Computed values

Ir3PtGe4 (P4/mmm)
functional: rVV10
computed energy gap: 0.00 eV

CdGeP2 chalcopyrite
functional: HISS+SOC
computed energy gap: 2.08 eV
observed: band gap 1.8 eV

Cs3CuF6 (P-1), 4 GPa
functional: r2SCAN
computed energy gap: 1.95 eV

MgO (Fm-3m), uniaxial [110] strain of +1.6%, laterally clamped
functional: HSE06
computed energy gap: 6.30 eV
observed: unstrained MgO (rock salt, Fm-3m): band gap 7.7 eV

CsYS2O8 (P-3m1)
functional: PBEsol
computed energy gap: 5.29 eV

VN (I4/mmm), with the lattice vectors of FeN
functional: LDA
computed energy gap: 0.00 eV
observed: unstrained VN (NaCl type, Fm-3m): band gap 0 eV (a metal, no gap)

Rb2SeO2F4 (I4/mmm)
functional: CAM-B3LYP
computed energy gap: 8.42 eV

LaPtSn (P-6m2), (11-20) plane strained biaxially by -3.6%, remaining dimensions unchanged
functional: HSEsol
computed energy gap: 0.00 eV